| formula | space group | case | method | remark | result | observed |
|---|---|---|---|---|---|---|
| W2S3Se | P3m1 | - | PBE+D3(BJ) | - | length of lattice vector a 3.184 Å; unit cell dimension c 12.29 Å | - |
| HfTiN2F2 | Pm | point defect O(F) (next to 2 Hf and 1 Ti), 1 out of 8 | DFT-PBEsol | - | length of lattice vector a 4.837 Å; unit-cell edge length b 3.214 Å; unit cell dimension c 4.748 Å; ⟨dNN⟩ (dopant site, 3-fold coordination) 2.079 Å; change in cell volume per atom -0.861 % | - |
| RuMnO4 | Cmmm | - | DFT-PBEsol | doubtful | length of lattice vector a 6.280 Å; unit-cell edge length b 6.371 Å; unit cell dimension c 2.913 Å | - |
| RuAl | P4/mmm | point defect Ga(Al), 6.25% Ga-doped, under +3% (001) epitaxial strain | DFT-PBEsol | - | length of lattice vector a 3.065 Å; unit cell dimension c 2.899 Å; ⟨dNN⟩ (dopant site, 14-fold coordination) 2.784 Å; change in cell volume per atom -0.079 % | - |
| InBi | P4/nmm | point defect Ge(In), Ge doping level: 25% | DFT-PBEsol | - | length of lattice vector a 4.902 Å; unit cell dimension c 4.739 Å; ⟨dNN⟩ (dopant site, 12-fold coordination) 3.436 Å; change in cell volume per atom -2.284 % | - |
| LiF | Fm-3m | - | DFT-PBEsol | - | length of lattice vector a 4.008 Å; density ρ 2.676 g/cm3; average nearest-neighbor distance 2.004 Å; minimum interatomic distance 2.004 Å | a = 4.026 Å, density = 2.639 g/cm³ (single crystal, 298 K) |
| Ga3B4As7 | Cm | - | DFT-PBEsol | - | length of lattice vector a 6.296 Å; unit-cell edge length b 3.635 Å; unit cell dimension c 21.27 Å | - |
| Hg4ZnSe5 | R3m | - | DFT-PBEsol | - | length of lattice vector a 4.269 Å; unit cell dimension c 52.55 Å | - |
| SnGeTe2 | P4/mmm | - | DFT-PBEsol | - | length of lattice vector a 4.309 Å; unit cell dimension c 6.098 Å; density ρ 6.548 g/cm3; average nearest-neighbor distance 3.047 Å; minimum interatomic distance 3.047 Å | - |
| Li2TaNbO6 | R-3 | point defect Hf(Nb), 1 out of 4 | DFT-PBE | - | length of lattice vector a 5.224 Å; unit cell dimension c 13.94 Å; ⟨dNN⟩ (dopant site, 6-fold coordination) 2.072 Å; change in cell volume per atom 1.132 % | - |
| Hf2CSn MAX phase | - | point defect In(Sn), 1 out of 8 | DFT-r2SCAN | - | length of lattice vector a 3.329 Å; unit cell dimension c 14.41 Å; ⟨dNN⟩ (dopant site, 12-fold coordination) 3.201 Å; change in cell volume per atom 0.126 % | - |
| GaAl2AsSb2 | P3m1 | point defect Sn(Sb) (next to 1 Al and 3 Ga), 1 out of 8 | DFT-PBE | - | length of lattice vector a 4.270 Å; unit cell dimension c 10.58 Å; ⟨dNN⟩ (dopant site, 4-fold coordination) 2.648 Å; change in cell volume per atom -0.004 % | - |
| WSSe | - | 2D sheet | DFT-PBEsol | - | length of lattice vector a 3.208 Å; unit-cell edge length b 5.548 Å; vertical distance between the top and bottom atoms 3.381 Å | - |
| LiFeP | P4/nmm | - | DFT-PBEsol | - | length of lattice vector a 3.647 Å; unit cell dimension c 5.827 Å | a = 3.692, c = 6.031 Å (powder X-ray diffraction) |
| Ta2Nb2CN3 | P3m1 | point defect Bi(Nb) (next to 6 N), Bi doping level: 25% | DFT-PBE | - | length of lattice vector a 3.028 Å; unit cell dimension c 11.97 Å; ⟨dNN⟩ (dopant site, 6-fold coordination) 2.774 Å; change in cell volume per atom 7.172 % | - |
| AgIn2 | P-3m1 | - | DFT-PBE | - | length of lattice vector a 3.433 Å; unit cell dimension c 6.877 Å; density ρ 7.987 g/cm3; average nearest-neighbor distance 2.943 Å; minimum interatomic distance 2.943 Å | - |
| Ca4AlBi | P4mm | point defect Na(Ca) (5-fold site), 1 out of 16 | DFT-PBE | - | length of lattice vector a 4.887 Å; unit cell dimension c 8.443 Å; ⟨dNN⟩ (dopant site, 5-fold coordination) 3.553 Å; change in cell volume per atom 0.728 % | - |
| Al8Se7S | Cm | - | PBE+D3(BJ) | - | length of lattice vector a 33.06 Å; unit-cell edge length b 3.711 Å; unit cell dimension c 6.417 Å | - |
| rock-salt GeS | Fm-3m | - | DFT-PBEsol | - | length of lattice vector a 5.336 Å; density ρ 4.577 g/cm3; average nearest-neighbor distance 2.668 Å; mean bond length at the S site for 6-fold coordination 2.668 Å | GeS (amorphous): density = 3.31 g/cm³ |
| MgCd4SSe4 | Imm2 | - | DFT-PBEsol | - | length of lattice vector a 4.257 Å; unit-cell edge length b 4.260 Å; unit cell dimension c 29.81 Å; density ρ 5.048 g/cm3; average nearest-neighbor distance 2.584 Å; minimum interatomic distance 2.471 Å | - |
| LiZnSb | Pmmn | at a (100) biaxial strain of +0.5% | DFT-PBE | - | length of lattice vector a 4.314 Å; unit-cell edge length b 4.329 Å; unit cell dimension c 6.815 Å | - |
| Hg2STe | R3m | - | DFT-r2SCAN | - | length of lattice vector a 4.428 Å; unit cell dimension c 21.75 Å; density ρ 7.567 g/cm3; average nearest-neighbor distance 2.638 Å; minimum interatomic distance 2.547 Å | - |
| Cd2PCl | R3m | - | DFT-PBEsol | - | length of lattice vector a 4.272 Å; unit cell dimension c 20.52 Å; density ρ 4.473 g/cm3; average nearest-neighbor distance 2.519 Å; minimum interatomic distance 2.437 Å | - |
| Sc2InAl3N6 | P31m | - | DFT-PBEsol | - | length of lattice vector a 5.685 Å; unit cell dimension c 5.354 Å; density ρ 4.097 g/cm3; average nearest-neighbor distance 1.944 Å; minimum interatomic distance 1.878 Å | - |
| Al2PAs | R3m | +1.2% biaxial epitaxial strain on (0001), i.e. {111} referred to the cubic parent cell | DFT-PBEsol | - | length of lattice vector a 3.989 Å; unit cell dimension c 19.18 Å | - |
| AlB2P3 | P3m1 | - | DFT-PBE | - | length of lattice vector a 3.414 Å; unit cell dimension c 8.645 Å; density ρ 2.693 g/cm3; average nearest-neighbor distance 2.034 Å; minimum interatomic distance 1.971 Å | - |
| 2H-TaS2 | - | - | PBE+D3(BJ) | - | length of lattice vector a 3.300 Å; unit cell dimension c 11.73 Å; density ρ 7.357 g/cm3; average nearest-neighbor distance 2.467 Å; average interlayer spacing 5.865 Å | a = 3.317, c = 12.11 Å (powder XRD), density = 6.86 g/cm³ (hexagonal) |
| rutile ZnF2 | P42/mnm | - | DFT-r2SCAN | - | length of lattice vector a 4.708 Å; unit cell dimension c 3.138 Å; density ρ 4.937 g/cm3; average nearest-neighbor distance 2.018 Å; minimum interatomic distance 2.018 Å | a = 4.703, c = 3.134 Å (diffraction), density = 4.95 g/cm³ (rutile, 296 K, X-ray density) |
| In3GaSe3S | P3m1 | - | PBE+D3(BJ) | - | length of lattice vector a 3.927 Å; unit cell dimension c 16.30 Å | - |
| monoclinic InGaO3 | C2/m | - | DFT-PBEsol | - | length of lattice vector a 13.00 Å; unit-cell edge length b 3.233 Å; unit cell dimension c 6.020 Å; density ρ 6.237 g/cm3; average nearest-neighbor distance 1.903 Å; lattice angle β of the conventional cell 101.8 deg | - |
| WZrSi2 | Pmc21 | - | DFT-PBE | - | length of lattice vector a 3.987 Å; unit-cell edge length b 5.005 Å; unit cell dimension c 6.381 Å; density ρ 8.638 g/cm3; average nearest-neighbor distance 2.546 Å; minimum interatomic distance 2.480 Å | - |
| BaGa2H2 | P-3m1 | point defect C(H), 1 out of 12 | DFT-PBE | - | length of lattice vector a 4.534 Å; unit cell dimension c 5.194 Å; average distance from the impurity site to its closest neighbour 1.900 Å; change in cell volume per atom 4.304 % | - |